WMo₃S₃Se₅ (P3m1, trigonal) by GFN1-xTB (tight binding) → volume 19 Å³ per atom
Mn6PtAl2 (P-62m), at 10 GPa by PET-OMat-S (machine-learned potential) → volume 12 Å³ per atom
ZrTiSi₄ (C2/m, monoclinic), (100) in-plane biaxial strain of +0.8% by GGA-PBEsol → volume 15 Å³ per atom
FeGa₂Se₄ (I-42m, tetragonal) by GGA-PBE → volume 25 Å³ per atom
Al₂NP (P-6m2, hexagonal) by rev-vdW-DF2 → volume 20 Å³ per atom
ZrTi₃O₈ (P-4m2, tetragonal), at 4 GPa by SevenNet-0 (machine-learned potential) → volume 12 Å³ per atom
B1 cadmium monosulfide by SevenNet-0+D3(BJ) (machine-learned potential) → volume 20 Å³ per atom [experiment: CdS (F-43m): volume 24.81 Å³/atom (diffraction)]
cadmium dichloride (CdCl₂) (R-3m, rhombohedral), (0001) in-plane biaxial strain of +4.5% by PBE+D3(BJ) → volume 26 Å³ per atom [experiment: unstrained CdCl2 (R-3m): volume 24.94 Å³/atom (diffraction)]